strontium copper oxide SrCu₂O₃ in Cmmm, Rb_Sr, on 1 of 6 sublattice sites by r²SCAN -> density of states within about 0.4 eV of the Fermi level 0.285 states/eV per atom
Cu₃Sc₃SiGe₂ in P6̄2m, (101̄0) facet, 22.2 Å thick film by r²SCAN -> work function 3.14 eV
Mo₃W₂S₉Se in Cm by r2SCAN+D3(BJ) -> formation energy -1.01 eV per atom
Al₂BAs₃ in I4̄m2, (100) facet, 5.6 Å thick film by PBEsol -> mean distance to the nearest neighbour 2.277 Å, distance between the film's outermost nuclei 4.507 Å, shortest distance between two atoms 2.045 Å
Sn₃Ge₂SiN₈ in R3m, O_N (site 1 of 4), on 1 of 32 sublattice sites by HSE06 -> calculated widest gap near the Fermi level 1.776 eV, calculated gap between filled and empty levels 0.000 eV
SiSb₂Te₄ in R3̄m, two-dimensional (2D) nanosheet, number of layers: 1 by HSE06 -> ionization potential 4.94 eV
Au2CuSn4 in C2/m, neutral Sn interstitial, 28-atom cell, from the pure elements by PBEsol -> formation energy 1.67 eV
As₃Se₂ in R3̄m, Pb_As (3-fold site), on 1 of 21 sublattice sites by r2SCAN+D3(BJ) -> substitution energy -0.48 eV
chalcopyrite InCuTe₂ by r²SCAN (remark: doubtful: the k-mesh, or the interpolation on it, may be too coarse) -> lattice constant a 6.266 Å, lattice constant c 12.38 Å [measured: a = 6.184, c = 12.371 Å (X-ray diffraction)]
Ag3Hg2In3Te4Se4 in P2 by HISS -> volume 30.9 Å³ per atom
titanium vanadium germanide Ti₂VGe₂ in P4/mbm by r2SCAN+D3(BJ)-ATM+SOC -> density of states within about 0.4 eV of the Fermi level 0.588 states/eV per atom
CoPd3 in I4/mmm, (100) surface, 3.8 Å film by PBEsol+SOC -> surface energy 1.94 J/m²
strontium magnesium zinc germanide SrMgZn₂Ge₂ in P3̄m1, (112̄0) facet, 10.7 Å thick film by HSE12s -> work function 3.63 eV
PbCs₂BrI₃ in Immm, (100) facet, 8.8 Å thick film by HSE06 -> surface energy 0.11 J/m²
niobium tungsten titanium oxide Nb₂WTiO₈ in Cmmm, (100) facet, 10.2 Å thick film by PBEsol -> work function 4.05 eV
zinc nitride ZnN₆ in P1, Ge_Zn, on 1 of 4 sublattice sites by HSE12s -> calculated widest gap near the Fermi level 4.158 eV, calculated gap between filled and empty levels 4.158 eV
intermetallic Mg₂YPd₃ in P4/mmm by LDA -> density of states within about 0.4 eV of the Fermi level 0.428 states/eV per atom
intermetallic Ca₃Mg₈La in R3m, neutral Mg_La, 48-site supercell, all Δμ = 0 relative to the elemental phases by PBEsol -> formation energy 0.50 eV
ScCo4Sb2 in P42/mnm, (100) surface, 7.3 Å film by PBEsol -> work function 4.57 eV
intermetallic NiCu₄Al₅ in P4/mmm, (101) facet, 8.7 Å thick film by PBEsol -> surface energy 1.63 J/m²
Al₈PAs₆Sb in Pmm2 by r²SCAN -> lattice constant a 8.082 Å, lattice constant b 8.086 Å, lattice constant c 5.709 Å
orthorhombic ZnSiN₂, Ni_Si, on 1 of 8 sublattice sites by WC -> net spin moment of the cell 2 μB, largest spin moment on one atom 1.128 μB
Fe4RhPt in F-43m, neutral Rh vacancy, 24-atom cell by vdW-DF-cx -> density of states within about 0.4 eV of the Fermi level 1.080 states/eV per atom, spin polarisation near the Fermi level 9.62 %, net spin moment of the cell 41.93 μB, largest spin moment on one atom 2.371 μB
intermetallic Sr₂Ni₃ in Immm, (100) facet, 6.3 Å thick film by LDA -> calculated band gap 0.00 eV
lanthanum chromium fluoride LaCrF₆ in Fm3̄m by HSE03 -> calculated widest gap near the Fermi level 5.464 eV, calculated gap between filled and empty levels 5.464 eV, largest spin moment on one atom 2.581 μB
ordered Ba₀.₇₅Ca₀.₂₅Te in P2/c, neutral Arᵢ, 32-site supercell, all Δμ = 0 relative to the elemental phases by LDA (remark: doubtful: it includes the strain energy of another functional's geometry) -> formation energy 1.36 eV
ScOF in P4₁2₁2, Cl_O, dopant: Cl, 25% by rev-vdW-DF2 -> net spin moment of the cell 1 μB, largest spin moment on one atom 0.277 μB
La2Ni4AuSb3 in P-4m2 by r²SCAN -> density of states within about 0.4 eV of the Fermi level 0.543 states/eV per atom
TaGdNaKO₅ in P4/nmm, (100) facet, 5.6 Å thick film by HSE06 -> largest spin moment on one atom 6.905 μB
Hf2Zr2Se4Te3S in Cm by rev-vdW-DF2 -> volume 26.8 Å³ per atom
Fe3Pd4Ni in C2/m, Ag substituting for Pd, 1 in 16 by HSE03 (remark: doubtful: the cells may be in different spin or electronic states, so their differences needn't come from the stated change) -> density of states within about 0.4 eV of the Fermi level 0.328 states/eV per atom, spin polarisation near the Fermi level -39.69 %, net spin moment of the cell 48.19 μB, largest spin moment on one atom 3.611 μB
TiNb₃C₂Ge₂ in P3m1 by PBEsol -> density of states within about 0.4 eV of the Fermi level 0.466 states/eV per atom